DFT results

crystal & symmetry & system & lab value & theory & remark & result \\
\hline
Hf3ZrCN3 & Pm & +0.8% uniaxial strain along [100] & - & PET-OMAD-S (machine-learned potential) & - & cell volume per atom 12 Å³/atom \\
GaBP$_{2}$ & P$\bar{4}$m2 & - & - & LDA & - & second-order elastic constant C$_{44}$ 104.4 GPa; ν$_{VRH}$ 0.212; calculated Vickers hardness (empirical relation) 13.16 GPa; polycrystalline longitudinal elastic wave velocity v$_{l}$ 7.862 km/s; polycrystalline transverse sound velocity 4.755 km/s; elastic Debye temperature θ$_{D}$ 629.8 K \\
Mo2SSe2Te & P3m1 & +1.5% biaxial strain in the (0001) plane, other dimensions held & - & MACE-MPA-0+D3(BJ) (machine-learned potential) & - & lowest optical phonon frequency at Γ (imaginary shown as negative) 19.57 cm^-1 \\
ordered Hg$_{0.5}$Zn$_{0.5}$S & P6$_{3}$mc & at 1.5 GPa & - & r²SCAN & - & change in cell volume -2.176 % \\
NiAs-type CrSb & P63/mmc & at 10 GPa & CrSb (P63/mmc) at ambient pressure: volume 19.88 Å³/atom (diffraction) & LDA & - & cell volume per atom 17 Å³/atom \\
Ruddlesden-Popper Sr$_{2}$ZrO$_{4}$ & - & biaxially strained by +2.4% in the (001) plane & - & r²SCAN & - & hole conductivity effective mass (directional harmonic mean) 1.559 m0; energy relative to the unstrained structure 13.13 meV/atom; avg. in-plane stress (+ = tension) 5.572 GPa \\
half-Heusler ScPtSb & - & - & - & PET-OMat-S (machine-learned potential) & without LO-TO splitting & highest Γ-point phonon frequency 217 cm^-1 \\
A15 trimolybdenum silicide & Pm$\bar{3}$n & - & - & PET-OMat-S (machine-learned potential) & - & lowest optical phonon frequency at Γ (imaginary shown as negative) 132.3 cm^-1 \\